{"formula": "Pt2S3Se", "sg": "P3m1", "case": "at a pressure of 1 GPa", "xc": "PET-OMat-S+D3(BJ) (machine-learned potential)", "volume [Å³/atom]": 18.6}
{"formula": "ZrTiO4", "sg": "P-4m2", "xc": "MACE-MPA-0 (machine-learned potential)", "volume [Å³/atom]": 11.1}
{"formula": "Al3GaN4", "sg": "Pm-3m", "case": "at a pressure of 16 GPa", "xc": "PET-OMat-S (machine-learned potential)", "volume [Å³/atom]": 8.2}
{"formula": "Ti4PtNi3Si4", "sg": "Pm", "xc": "r²SCAN", "volume [Å³/atom]": 13.4}
{"formula": "PtCo3Ge2Si2", "sg": "Pm", "case": "-1% uniaxial strain along [001]", "xc": "r²SCAN", "volume [Å³/atom]": 13.0}
{"formula": "Ni3O4 spinel", "xc": "LDA", "remark": "not the ground state; doubtful", "volume [Å³/atom]": 8.9}
{"formula": "B2 TiRh", "sg": "Pm-3m", "measured": "TiRh (P4/mmm): volume = 14.95 Å³/atom (diffraction)", "xc": "SevenNet-0 (machine-learned potential)", "volume [Å³/atom]": 15.1}
{"formula": "MnFe3Pd2Pt2", "sg": "P4mm", "xc": "PET-OMat-S (machine-learned potential)", "volume [Å³/atom]": 14.2}
{"formula": "SnS2", "sg": "P42/mnm", "xc": "GGA-PBEsol", "volume [Å³/atom]": 23.3}
{"formula": "LiMgAuSn", "sg": "F-43m", "measured": "volume = 16.89 Å³/atom (diffraction)", "xc": "MACE-MPA-0 (machine-learned potential)", "volume [Å³/atom]": 18.7}
{"formula": "K2Na3F5", "sg": "I4/mmm", "xc": "PET-MAD-S 1.6 (machine-learned potential)", "volume [Å³/atom]": 15.2}
{"formula": "fcc Cu", "case": "+3% strain applied along the [111] axis", "measured": "unstrained Cu (Fm-3m): volume = 11.81 Å³/atom (diffraction)", "xc": "PBE+rVV10L", "volume [Å³/atom]": 12.0}